Calculated properties

Task: estimate the HSE06 result for Ir4NbV3 [I4/mmm] (remark: without LO-TO splitting).
Answer: highest zone-center phonon frequency 269 cm⁻¹

Q: What does PBEsol give for K2AcLaSe4 [P2/m] (on the lattice of K2AcLaS4) (remark: without LO-TO splitting)?
A: The highest zone-center phonon frequency is 180 cm⁻¹.

Q: What does r2SCAN-L give for monoclinic AlSi [P21/m] (remark: doubtful: it includes the strain energy of another functional's geometry)?
A: The formation energy is 0.28 eV per atom.

Task: estimate the r2SCAN result for tetragonal CdHgS2 [I-42d].
Answer: highest zone-centre vibration of the computed cell 281.9 cm⁻¹

In experiments on unstrained Cu2HgSnTe4 (tetragonal, I-42m), a = 6.162 Å and the density is 6.66 g/cm³ (directly measured density).
Q: What does r2SCAN give for stannite Cu2HgSnTe4 ((001) in-plane biaxial strain of +0.75%)?
A: The lattice constant a is 6.305 Å, the lattice constant c is 12.26 Å, the density is 6.522 g/cm³, the mean distance to the nearest neighbour is 2.650 Å, the shortest distance from Sn to its first shell of neighbours is 2.813 Å and the longest distance from Sn to its first shell of neighbours is 2.813 Å.

Q: What does r2SCAN give for orthorhombic InAl5PAs5 [Pmm2]?
A: The lattice constant a is 4.034 Å, the lattice constant b is 4.043 Å, the lattice constant c is 17.14 Å, the density is 3.893 g/cm³, the mean distance to the nearest neighbour is 2.455 Å and the shortest distance from P to its first shell of neighbours is 2.394 Å.

Q: What does r2SCAN give for IrWO4 [I41md]?
A: The spin polarisation near the Fermi level is 83.26 % and the highest zone-centre vibration of the computed cell is 761.1 cm⁻¹.

Q: What does PBEsol give for PRhF6 [R-3]?
A: The elastic constant C44 is 18.08 GPa, the largest spin moment on one atom is 1.802 μB, the Poisson's ratio (Hill average) is 0.273, the longitudinal speed of sound in a polycrystal is 3.040 km/s, the transverse speed of sound in a polycrystal is 1.698 km/s and the elastic Debye temperature is 241.8 K.

Experiment gives unstrained Mg2Si (Fm-3m) a smallest direct gap of 2.17 eV (roughly, at 77 K, by reflectivity).
Q: What does WC give for antifluorite dimagnesium silicide (-1% strain applied along the [111] axis) (remark: doubtful: the gap is so narrow that the bands may be crossed or inverted)?
A: The calculated smallest direct gap is 1.801 eV.

Q: What does SG4 give for orthorhombic Ti2W2CN [Imm2]?
A: The calculated band gap is 0.00 eV.

Task: estimate the PBEsol result for cubic diamond (carbon) ([001]–[110] shear strain: +3.38%).
Answer: energy relative to the unstrained cell 11.48 meV/atom and shear stress 19.36 GPa

Q: What does PBEsol give for CsKHgO2 [I4mm]?
A: The elastic constant C13 is 26.81 GPa, the elastic constant C33 is 61.46 GPa, the elastic constant C44 is 7.74 GPa, the Poisson's ratio (Hill average) is 0.339, the longitudinal speed of sound in a polycrystal is 2.687 km/s and the transverse speed of sound in a polycrystal is 1.327 km/s.

Q: What does PBEsol give for tetragonal YZnSn2 [P4/nmm]?
A: The volume is 22.4 Å³ per atom.

Task: estimate the PET-OMAD-S (machine-learned potential) result for tetragonal HfPt2Cu [I4/mmm].
Answer: bulk modulus 209 GPa

Task: estimate the r2SCAN result for monoclinic Sc4AlGa3 [Cm] (at 10 gigapascals) (remark: without LO-TO splitting).
Answer: highest zone-center phonon frequency 385 cm⁻¹

Task: estimate the PBE0 result for rhombohedral In7P2As2Sb3 [R3m].
Answer: calculated band gap 0.40 eV

Task: estimate the PET-OMat-S (machine-learned potential) result for orthorhombic BaSr2S3 [Immm].
Answer: shear modulus (Hill average) 28.82 GPa, Young's modulus (Hill average) 71.38 GPa, Poisson's ratio (Hill average) 0.238, longitudinal speed of sound in a polycrystal 4.704 km/s, transverse speed of sound in a polycrystal 2.757 km/s and elastic Debye temperature 293.4 K

Task: estimate the PBEsol result for tetragonal Y2PtCu [P4/mmm].
Answer: lowest optical phonon at the zone centre (negative if imaginary) 29.20 cm⁻¹, resistivity from phonons at 300 K (in the basal plane) 21.31 μΩ cm, resistivity from phonons at 300 K (along c) 16.49 μΩ cm, electron-phonon coupling constant λ 0.525 and electrons' mean free path at 300 K 5.418 nm

Q: What does HSE06 give for NiAs-type scandium monotelluride [P63/mmc]?
A: The density of states within about 0.2 eV of the Fermi level is 0.514 states/eV per atom.

Task: estimate the PET-OMAD-S (machine-learned potential) result for tetragonal Y3Mg2In [P4/mmm].
Answer: volume 26.1 Å³ per atom

Task: estimate the PBEsol result for cubic MnGa4 [Im-3m] (at 4 gigapascals).
Answer: net magnetic moment 0.00 μB per atom

Q: What does r2SCAN give for trigonal In4Al2PN5 [P3m1]?
A: The lowest optical phonon at the zone centre (negative if imaginary) is 42.66 cm⁻¹.

Q: What does LDA give for trigonal Co2NiSi6 [P-3m1]?
A: The density of states within about 0.2 eV of the Fermi level is 0.217 states/eV per atom.

Q: What does PBEsol give for V3Ag4 [P6/mmm]?
A: The density of states within about 0.2 eV of the Fermi level is 0.687 states/eV per atom, the shear modulus (Hill average) is 48.07 GPa, the Young's modulus (Hill average) is 130.1 GPa, the elastic constant C11 is 233.6 GPa, the elastic constant C12 is 130.7 GPa and the elastic constant C13 is 88.09 GPa.

Q: What does HSE06 give for cubic Ti3Si [Pm-3n]?
A: The density of states within about 0.2 eV of the Fermi level is 1.113 states/eV per atom.

Task: estimate the HSE06+BSE result for rhombohedral RbMgAs3O6 [R3].
Answer: binding energy of the lowest direct exciton 0.891 eV, energy of the lowest bright exciton 4.107 eV and refractive index at 589 nm with excitons 1.941

Task: estimate the LDA result for InGa2Al3As6 [P3m1].
Answer: formation energy -0.37 eV per atom

Task: estimate the PET-MAD-S 1.6 (machine-learned potential) result for tetragonal Pt4NbW3 [I4/mmm].
Answer: shear modulus (Hill average) 133.1 GPa, Young's modulus (Hill average) 342.3 GPa, elastic constant C11 542.9 GPa, elastic constant C12 86.57 GPa, elastic constant C13 168.6 GPa and elastic constant C33 463.6 GPa

Task: estimate the r2SCAN result for cubic Y3InO [Pm-3m].
Answer: density of states within about 0.2 eV of the Fermi level 0.591 states/eV per atom, shear modulus (Hill average) 50.64 GPa, Young's modulus (Hill average) 127.3 GPa, elastic constant C11 151.7 GPa, elastic constant C12 54.86 GPa and elastic constant C44 52.18 GPa

Q: What does MACE-MPA-0 (machine-learned potential) give for cubic Ga4As3Bi [P-43m]?
A: The volume is 26.1 Å³ per atom.

Q: What does rVV10 give for trigonal AlAsSiSe [P3m1] (+2% strain applied along the [11-20] axis) (remark: without LO-TO splitting)?
A: The highest zone-center phonon frequency is 474 cm⁻¹.

Q: What does PET-OMat-S (machine-learned potential) give for tetragonal RuSn2 [I4/mcm] ((100) in-plane biaxial strain of -0.8%)?
A: The energy relative to the unstrained cell is 1.678 meV/atom and the mean in-plane stress, positive in tension is -1.740 GPa.